DFT results

SmZn3 (Pnma) was studied in PBE, where its bulk modulus B0 equals 68 GPa.
Ba2HfTiO6 (barium hafnium titanium oxide) (P4mm) was studied in r2SCAN, where its bulk modulus B0 equals 154 GPa.
Within PBE, Zr4V8N7 (zirconium vanadium nitride) (Cmm2) is found to have a bulk modulus B0 of 235 GPa.
Within r2SCAN, SrInGe (strontium indium germanide) (P63/mmc) is found to have a bulk modulus B0 of 42 GPa.
Within PBE, the Sc-Ni-Ga compound ScNiGa2 (Cmcm) is found to have a bulk modulus B0 of 107 GPa.
LiPdCuAu (P4/nmm) (no spin) was studied in r2SCAN, where its bulk modulus B0 equals 91 GPa.
Measurements on YS (Fm-3m) find a bulk modulus of 93 GPa (powder, high-pressure energy-dispersive XRD). Within r2SCAN, B1 YS is found to have a bulk modulus B0 of 100 GPa.
the Mn-Fe-Ru compound Mn6FeRu (R-3m) was studied in r2SCAN, where its bulk modulus B0 equals 112 GPa.
Within r2SCAN, UCo3B2 (uranium cobalt boride) (P6/mmm) is found to have a bulk modulus B0 of 241 GPa.
MnRhIr2Si2 (manganese rhodium iridium silicide) (P21/m) was studied in r2SCAN, where its bulk modulus B0 equals 204 GPa.
CeCr2B6 (cerium chromium boride) (Immm) was studied in r2SCAN, where its bulk modulus B0 equals 249 GPa.
TlBiF6 (Amm2) was studied in r2SCAN, where its bulk modulus B0 equals 105 GPa.